{"compound": "PuRu₂", "space_group": "P6₃/mmc", "method": "DFT (r2SCAN)", "remark": "doubtful", "elastic constant C13 [GPa]": 133.1, "elastic constant C33 [GPa]": 223.8, "elastic constant C44 [GPa]": 9.32, "largest spin moment on one atom [μB]": 4.765, "Poisson's ratio (Hill average)": 0.436}
{"compound": "BaLaFeSbO₆", "space_group": "Cm", "method": "DFT (PBEsol)", "formation energy [eV per atom]": -2.3}
{"compound": "V₂MoGe₂", "space_group": "P4/mbm", "method": "PET-OMAD-S (machine-learned potential)", "bulk modulus [GPa]": 179}
{"compound": "C₄H₅NO₄S", "space_group": "P1̄", "system": "biaxial ε_∥ = +3%, (001) plane", "method": "rVV10", "volume [Å³ per atom]": 10, "measured": "unstrained C4H5NO4S (P-1): volume 10.29 Å³/atom (150 K, diffraction)"}